Calculated properties

Compound, Symmetry, Case, Method, Remark, Result, lab value
tetragonal AgIn3P2Se2, P-4m2, -, r²SCAN, -, electron band mass 0.06 m₀, -
trigonal AlPGeS, P3m1, -, rev-vdW-DF2, -, hole eff. mass (directional harmonic avg.) 0.390 m₀; Hill-averaged shear modulus GH 23.05 GPa; isotropic Young's modulus in the Voigt–Reuss–Hill (VRH) scheme 57.01 GPa; elastic constant C11 127.2 GPa; elastic constant C12 28.00 GPa, -
tetragonal Zn2SnSe4, I-4, -, r²SCAN, -, electron band mass 0.15 m₀, -
trigonal MgYRh2Ge2, P-3m1, -, r2SCAN+SOC, -, mean density of states in a window of roughly ±0.2 eV centred on EF 0.410 states/eV per atom, -
Hf4ZrS8Te2, P3m1, -, rVV10, -, unit-cell parameter a 3.725 angstrom; unit cell dimension c 30.42 angstrom; crystallographic density Dx 5.983 g/cm^3; mean nearest-neighbour distance 2.619 angstrom, -
tetragonal LaScOS2, P4/nmm, -, TASK, -, theoretical bandgap energy 1.0 eV, -
triclinic C20H12N4NiS8, P-1, at 3 GPa, rVV10, -, unit-cell parameter a 5.552 angstrom; unit-cell parameter b 7.180 angstrom; unit cell dimension c 12.86 angstrom; crystallographic density Dx 2.109 g/cm^3; mean nearest-neighbour distance 1.306 angstrom; shortest C–X distance (X in the first shell) 1.090 angstrom, -
triclinic C7H10O5, P1, at 1 GPa, rVV10, -, volume 8 Å^3/atom, "C7H10O5 (P1) at ambient pressure: volume = 8.71 Å³/atom (100 K, diffraction)"
hexagonal Nb6CuP2, P-62m, lattice fixed to that of Zr6CuP2, GGA-PBEsol, -, mean nearest-neighbour distance 2.704 angstrom; average first-shell bond length around the Nb site 3.006 angstrom, -
tetragonal TiFePtNi, P4mm, lattice fixed to that of MnFePtNi, GGA-PBEsol, -, mean density of states in a window of roughly ±0.2 eV centred on EF 0.985 states/eV per atom; Fermi velocity averaged over the Fermi surface 2.416 10⁵ m/s; spin polarisation of the electronic states near the Fermi level -69.34 %; largest local magnetic moment (spin contribution) 2.508 Bohr magnetons, -
tetragonal CuAl8, I4/mmm, +1% (001) biaxial strain, r2SCAN+rVV10, -, volume 16 Å^3/atom, -
tetragonal SrHgIn3, I4mm, lattice fixed to that of SrCuIn3, DFT-LDA, -, mean density of states in a window of roughly ±0.2 eV centred on EF 0.278 states/eV per atom, -
monoclinic Hf4TeSe3, Cc, "Cc configuration, 38% heteroatomic pairs", GGA-PBEsol, -, volume 20 Å^3/atom, -
In2BiSe, R-3m, -, r²SCAN, -, mean density of states in a window of roughly ±0.4 eV centred on EF 0.407 states/eV per atom, -
tetragonal Sr2CrTaO6, P4/mbm, alternating spin-up and spin-down (100) planes, WC, doubtful: it includes the strain energy of another functional's geometry, E − E(FM start) -215.6 meV per Cr atom, -
tetragonal Sc3Ag2In, P4/mmm, lattice fixed to that of Sc3Zn2In, DFT-LDA, -, mean density of states in a window of roughly ±0.2 eV centred on EF 0.890 states/eV per atom, -